First-principles data

crystal & space group & theory & calculated largest eigenvalue gap in the neighborhood of the Fermi level [eV] & calculated energy of the lowest unoccupied state relative to the highest occupied state [eV] & observed \\
\hline
InGaN$_2$ & No. 9 & N12 & 0.664 & 0.664 & In0.5Ga0.5N (alloy, wurtzite, P63mc): band gap = 1.75 eV (film, 295 K, optical absorption) \\